Task: estimate the DFT (PBEsol) result for LiAgSc2Se3Te (space group P1) (remark: without LO-TO splitting).
Answer: highest optical phonon frequency at Γ 314 cm⁻¹

Q: What does DFT-LDA give for RbCuC2 (space group P4/mmm) (remark: without LO-TO splitting)?
A: The highest optical phonon frequency at Γ is 1997 cm⁻¹.
Measurements on RbCuC2 (P42/mmc) find a highest zone-centre phonon of 1949 cm⁻¹ (powder, FT-Raman).

Q: What does PET-OMat-S (machine-learned potential) give for Al2SbAs (space group P4/mmm) (+1.2% uniaxial strain along [110]) (remark: without LO-TO splitting)?
A: The highest optical phonon frequency at Γ is 262 cm⁻¹.

Task: estimate the r2SCAN+D3(BJ) result for Zr2S2SeTe (space group P3m1) (+1% biaxial strain in the (0001) plane) (remark: without LO-TO splitting).
Answer: highest optical phonon frequency at Γ 313 cm⁻¹

Task: estimate the DFT (PBEsol) result for half-Heusler VNiSb (at 2.5 GPa) (remark: without LO-TO splitting).
Answer: highest optical phonon frequency at Γ 238 cm⁻¹

Q: What does DFT (PBEsol) give for Rb2H2Te (space group C2/c) (remark: without LO-TO splitting)?
A: The highest optical phonon frequency at Γ is 4052 cm⁻¹.

Q: What does MACE-MPA-0 (machine-learned potential) give for PbS2 (lead sulfide) (space group I4/mcm) (remark: without LO-TO splitting)?
A: The highest optical phonon frequency at Γ is 451 cm⁻¹.

Q: What does CHGNet 0.3.0 (machine-learned potential) give for Cd2ZnS3 (space group P3m1) (remark: without LO-TO splitting)?
A: The highest optical phonon frequency at Γ is 281 cm⁻¹.

Q: What does r2SCAN meta-GGA give for InGa2N3 (indium gallium nitride) (space group Imm2) (remark: without LO-TO splitting)?
A: The highest optical phonon frequency at Γ is 665 cm⁻¹.

Q: What does r2SCAN meta-GGA give for KTaO3 (potassium tantalum oxide) (space group Pm-3m) (started as Pm-3m) (remark: without LO-TO splitting)?
A: The highest optical phonon frequency at Γ is 534 cm⁻¹.
When it is measured, the highest zone-centre phonon is 838 cm⁻¹ (cubic perovskite, 295 K, infrared reflectance).

Q: What does DFT (PBEsol) give for BeCdSn2Bi4 (space group I-4) (remark: without LO-TO splitting)?
A: The highest optical phonon frequency at Γ is 421 cm⁻¹.

Q: What does DFT (PBEsol) give for In2Ga2PSb3 (space group P3m1) (remark: without LO-TO splitting)?
A: The highest optical phonon frequency at Γ is 305 cm⁻¹.

Q: What does r2SCAN meta-GGA give for CuAl2-type AgIn2 (-1.5% biaxial strain in the (110) plane) (remark: without LO-TO splitting)?
A: The highest optical phonon frequency at Γ is 172 cm⁻¹.

Task: estimate the rVV10 result for Li2MgBr4 (lithium magnesium bromide) (space group Cmmm) (+2.25% shear strain between [100] and [001]) (remark: without LO-TO splitting).
Answer: highest optical phonon frequency at Γ 337 cm⁻¹

Task: estimate the r2SCAN meta-GGA result for MgHgZn3Se5 (space group R3m) (remark: without LO-TO splitting).
Answer: highest optical phonon frequency at Γ 319 cm⁻¹

Task: estimate the r2SCAN meta-GGA result for half-Heusler ZrNiGe (space group F-43m) (+1.5% biaxial strain in the (001) plane) (remark: without LO-TO splitting).
Answer: highest optical phonon frequency at Γ 245 cm⁻¹

Task: estimate the HISS result for PtRh (space group P-6m2) (remark: without LO-TO splitting).
Answer: highest optical phonon frequency at Γ 207 cm⁻¹

Task: estimate the r2SCAN meta-GGA result for ZnZrF6 (zinc zirconium fluoride) (space group R-3) (-0.8% uniaxial strain along [0001]) (remark: without LO-TO splitting).
Answer: highest optical phonon frequency at Γ 660 cm⁻¹

Task: estimate the r2SCAN meta-GGA result for Zr2Ga intermetallic (space group I4/mcm) (remark: without LO-TO splitting).
Answer: highest optical phonon frequency at Γ 229 cm⁻¹

Task: estimate the CHGNet 0.3.0 (machine-learned potential) result for La6Sb3Se2S (space group C2/m) (-1.5% uniaxial strain along [010]) (remark: without LO-TO splitting).
Answer: highest optical phonon frequency at Γ 166 cm⁻¹

Task: estimate the r2SCAN meta-GGA result for SnSi5C6 (space group Pmm2) (remark: without LO-TO splitting).
Answer: highest optical phonon frequency at Γ 897 cm⁻¹

Task: estimate the Tersoff (force field) result for SiGe (space group P63mc) (+1% biaxial strain in the (10-10) plane, other dimensions held) (remark: without LO-TO splitting).
Answer: highest optical phonon frequency at Γ 438 cm⁻¹
In experiments on Si0.5Ge0.5 (diamond-type random alloy, Fd-3m), the highest zone-centre phonon is 490 cm⁻¹ (film, 300 K, Raman scattering).

Task: estimate the PET-MAD-S 1.6 (machine-learned potential) result for MgScTi2N (magnesium scandium titanium nitride) (space group P4/mmm) (remark: without LO-TO splitting).
Answer: highest optical phonon frequency at Γ 560 cm⁻¹

Task: estimate the r2SCAN meta-GGA result for Mg2CdZnS4 (magnesium cadmium zinc sulfide) (space group P-42m) (remark: without LO-TO splitting).
Answer: highest optical phonon frequency at Γ 348 cm⁻¹

Q: What does DFT (PBEsol) give for strontiofluorite (SrF2) (remark: without LO-TO splitting)?
A: The highest optical phonon frequency at Γ is 283 cm⁻¹.
Experimentally, it has a highest zone-centre phonon of 383 cm⁻¹ (fluorite, 300 K).

Task: estimate the r2SCAN meta-GGA result for BeZn3Se3Te (space group P3m1) (remark: without LO-TO splitting).
Answer: highest optical phonon frequency at Γ 511 cm⁻¹

Task: estimate the BEEF-vdW result for 1T-TaSe2 (+1.6% uniaxial strain along [11-20]) (remark: without LO-TO splitting).
Answer: highest optical phonon frequency at Γ 254 cm⁻¹

Q: What does HSE06 hybrid DFT give for InP (indium phosphide) (space group P42/mnm) (remark: without LO-TO splitting)?
A: The highest optical phonon frequency at Γ is 352 cm⁻¹.
When InP (zincblende, F-43m) is measured, the highest zone-centre phonon is 308.2 cm⁻¹ (4.2 K, quoted from earlier work).

Q: What does DFT (PBEsol) give for SiPtO4 (space group Cmmm) (remark: without LO-TO splitting)?
A: The highest optical phonon frequency at Γ is 853 cm⁻¹.

Q: What does PET-OMat-S (machine-learned potential) give for Sn2SeS (space group C2/m) (remark: without LO-TO splitting)?
A: The highest optical phonon frequency at Γ is 181 cm⁻¹.

Task: estimate the BEEF-vdW result for BaOsO3 (space group Pm-3m) (at 4 GPa) (remark: without LO-TO splitting).
Answer: highest optical phonon frequency at Γ 553 cm⁻¹

Task: estimate the PET-OMAD-S (machine-learned potential) result for ZrInSi2 (zirconium indium silicide) (space group P4/mmm) (remark: without LO-TO splitting).
Answer: highest optical phonon frequency at Γ 262 cm⁻¹